* tetragonal ordered Cd0.5Zn0.5S (P-4m2), under biaxial strain of +2.25% in the (001) plane: HSE06@PBE theoretical smallest direct gap 2.515 eV
* tetragonal HgZn2Sn3P6 (P-4m2): PET-MAD-S 1.6 (machine-learned potential) bulk modulus 66 GPa
* orthorhombic Hf2NiCu (Amm2), under biaxial strain of +1.6% in the (010) plane: DFT (PBEsol) (remark: doubtful) mean in-plane stress, positive in tension 3.017 GPa
* cubic PaIr3 (Pm-3m), under biaxial strain of +1.2% in the (001) plane: DFT (r2SCAN) (remark: without LO-TO splitting) highest zone-center phonon frequency 163 cm-1
* rutile hafnia (P42/mnm), under biaxial strain of -2% in the (001) plane: HSE06@PBE theoretical smallest direct gap 5.864 eV; vs experiment: unstrained HfO2 (phase not stated): smallest direct gap 5.9 eV
* trigonal AgFeInF6 (P321): PBE+U formation energy -2.37 eV/atom
* orthorhombic copper cobalt tin sulfide (Fmm2): SevenNet-0 (machine-learned potential) volume 19.7 Å³/atom; vs experiment: Cu2CoSnS4 (I-42m): volume 19.63 Å³/atom (diffraction)
* layered perovskite potassium tetrafluoromanganate(II), (001) plane strained biaxially by +1%, remaining dimensions unchanged: DFT (PBEsol) net magnetic moment 0.00 μB/atom